Calculated properties

crystal & symmetry & case & method & remark & result & lab value \\
\hline
MoAl$_3$ & P4/mmm & - & LDA & doubtful & average DOS within approximately ±0.2 eV of the Fermi level 0.589 states/eV per atom; Fermi velocity averaged over the Fermi surface 5.046 10⁵ m/s & - \\
InGa$_5$P$_3$As$_3$ & P3m1 & - & PBEsol & doubtful: the gap is so narrow that the bands may be inverted & hole eff. mass (directional harmonic avg.) 0.176 m₀ & - \\
BeCdSn2Bi4 & I-4 & - & PBEsol & without LO-TO splitting & highest-frequency Γ mode without LO–TO splitting 421 cm^-1 & - \\
Nb$_4$TaC$_2$N$_3$ & P$\bar{6}$m2 & - & AM05 & - & average DOS within approximately ±0.2 eV of the Fermi level 0.428 states/eV per atom & - \\
Mg$_4$Rh$_3$Cu & R$\bar{3}$m & - & PBEsol & - & c$_{33}$ 227.5 GPa; c$_{44}$ 46.27 GPa; Poisson's ratio (Voigt–Reuss–Hill average) 0.293; polycrystalline longitudinal sound velocity 5.318 km/s; aggregate shear-wave velocity V$_S$ 2.878 km/s; Debye temperature from elastic wave velocities 391.1 K & - \\
CsKCd$_2$AsP & C2/m & - & r2SCAN+D3(BJ)-ATM & - & average electron effective mass 0.06 m₀ & - \\
Ni$_2$CuSn & P6$_3$/mmc & - & HSE06 & - & volume per atom 14.0 Å^3/atom & Ni2CuSn (Fm-3m): volume 13.05 Å³/atom (diffraction) \\
Pb$_3$SnSe$_4$ & R$\bar{3}$m & - & GW (G₀W₀@r2SCAN) & - & theoretical E$_g$ 0.43 eV & - \\
CoCuPt$_8$ & Cmmm & - & PET-OMat-S (machine-learned potential) & - & formation energy per atom -0.04 eV per atom & - \\
Ag2CuSn & Imm2 & - & PBEsol & - & average DOS within approximately ±0.2 eV of the Fermi level 0.261 states/eV per atom; Fermi velocity averaged over the Fermi surface 9.150 10⁵ m/s; G$_{Hill}$ 24.87 GPa; E$_{VRH}$ 69.25 GPa; Drude plasma energy ħω_p averaged over directions 6.635 eV; in-plane Drude plasma frequency 7.104 eV & - \\
Al$_3$BP$_3$As & Pmm2 & +1.5% isotropic strain within the (001) plane & mBEEF & - & volume per atom 18.8 Å^3/atom & - \\
Sb2GeO5 & Cmc21 & - & SG4 & - & average electron effective mass 0.56 m₀ & - \\
ZrCoSi & P4/nmm & - & PBEsol+DMFT & - & max. long-lived d moment (PM state) 0.171 μ_B; largest unscreened (instantaneous) d-shell local moment 1.393 μ_B; quasiparticle mass renormalisation 1.170 & - \\
HfCo2Ag & P4/mmm & - & PBEsol & - & average DOS within approximately ±0.2 eV of the Fermi level 0.785 states/eV per atom; Fermi velocity averaged over the Fermi surface 2.088 10⁵ m/s; spin polarization near E$_F$ -83.99 %; G$_{Hill}$ 93.06 GPa; E$_{VRH}$ 239.5 GPa; c$_{11}$ 287.1 GPa & - \\
LaAg$_3$Si$_2$ & Cmmm & - & PET-MAD-S 1.6 (machine-learned potential) & - & formation energy per atom -0.17 eV per atom & - \\
IrCuAl$_4$ & C2/m & - & LDA & - & average DOS within approximately ±0.2 eV of the Fermi level 0.298 states/eV per atom & - \\
HfZrCTe & P63mc & - & PBEsol & - & bulk modulus B 152 GPa & - \\
ordered Sn$_{0.125}$Ge$_{0.625}$Si$_{0.25}$ & P3m1 & - & SCAN & - & average DOS within approximately ±0.2 eV of the Fermi level 0.053 states/eV per atom & - \\
Sn$_2$OFBr & Cmme & +1.8% shear deformation between [010] and [001] & r2SCAN+D3(BJ)-ATM & - & lowest optical phonon frequency at Γ (imaginary shown as negative) 45.97 cm^-1; average electronic part of the relative permittivity 5.633; n$_∞$ (orientational average) 2.373 & - \\
MgRhCu$_2$ & I4/mmm & - & SG4 & - & formation energy per atom -0.09 eV per atom & - \\
K5H4F & R-3m & - & r²SCAN & - & ε$_s$ 6.7 & - \\
Mg2HfS3O & Cm & - & TM & - & hole eff. mass (directional harmonic avg.) 0.635 m₀ & - \\
VPdAl2 & P4/mmm & - & HISS & - & lowest optical phonon frequency at Γ (imaginary shown as negative) 172.3 cm^-1 & - \\
Cs2PtF4Cl2 & I4/mmm & - & r²SCAN & - & ε$_s$ 6.0 & - \\
ZnIn$_2$SiN$_4$ & I$\bar{4}$2m & - & PBEsol+D3(BJ) & - & theoretical E$_g$ (direct) 1.164 eV & - \\
SnAuAgIn & I$\bar{4}$m2 & - & r²SCAN & - & volumetric mass density 10.66 g/cm3; mean nearest-neighbour (NN) spacing 3.058 Å; lattice parameter a 4.325 Å; cell parameter along the c axis 8.963 Å; Sn-site bond length averaged over the 12 nearest neighbours 3.096 Å & - \\
MgZn3S2Se2 & R3m & +0.5% uniaxial strain along [0001] & PBEsol & - & volume per atom 21.6 Å^3/atom & - \\
NiCo$_2$Sn$_2$ & P3m1 & - & OFR2 & - & formation energy per atom 0.00 eV per atom & - \\
LaIrH$_6$ & R$\bar{3}$m & - & vdW-DF3-opt1 & - & formation energy per atom -0.58 eV per atom & - \\
V2Nb2CN3 & P4mm & - & HSEsol & - & theoretical E$_g$ 0.00 eV & - \\
MoI$_6$ & R$\bar{3}$ & under 8 GPa pressure & SCAN & - & average DOS within approximately ±0.2 eV of the Fermi level 0.514 states/eV per atom & - \\
Ag$_2$ZnSiS$_3$Se & Cm & lattice parameters set to Ag$_2$CdSiS$_3$Se values & HSE06 & - & lowest optical phonon frequency at Γ (imaginary shown as negative) 50.41 cm^-1 & - \\